DFT results

CaLaCu₂Si₂Ge₂ (space group Amm2), 1/1 superlattice
functional: GGA-PBEsol
density of states within about 0.4 eV of the Fermi energy: 0.322 states/eV per atom

Zn₂Si (space group Fm3̄m)
functional: GGA-PBEsol
density of states within about 0.4 eV of the Fermi energy: 0.229 states/eV per atom
GH: 24.27 GPa
modulus of elasticity (Hill average): 66.37 GPa
c11: 106.4 GPa
c12: 72.03 GPa
c44: 30.57 GPa

CeAuGe (space group P6₃mc)
functional: PBEsol+SOC
density of states within about 0.4 eV of the Fermi energy: 2.558 states/eV per atom
largest atomic spin magnetic moment: 0.762 Bohr magnetons
largest orbital moment magnitude on any atom: 0.569 Bohr magnetons
measured: ordered moment 1.05 μB (for Ce, 1.5 K, neutron powder diffraction)

HfGa2 (space group P6/mmm)
functional: GGA-PBEsol
density of states within about 0.4 eV of the Fermi energy: 0.223 states/eV per atom

VCoIrSi₃ (space group R3m), 1/1 superlattice
functional: r²SCAN+rVV10
density of states within about 0.4 eV of the Fermi energy: 0.555 states/eV per atom

LaYFe₂C₄ (space group P1), 1/1 superlattice
functional: GGA-PBEsol
remark: doubtful
density of states within about 0.4 eV of the Fermi energy: 0.570 states/eV per atom
spin polarisation in the vicinity of the Fermi level: -8.99 %
largest atomic spin magnetic moment: 0.862 Bohr magnetons

Ti₄Fe₃Ir (space group P4/mmm)
functional: DFT-LDA
density of states within about 0.4 eV of the Fermi energy: 0.841 states/eV per atom
spin polarisation in the vicinity of the Fermi level: 6.39 %
GH: 80.25 GPa
modulus of elasticity (Hill average): 215.9 GPa
c11: 369.1 GPa
c12: 140.1 GPa

Mn₃Co (space group Pmmn)
functional: r2SCAN meta-GGA
density of states within about 0.4 eV of the Fermi energy: 1.109 states/eV per atom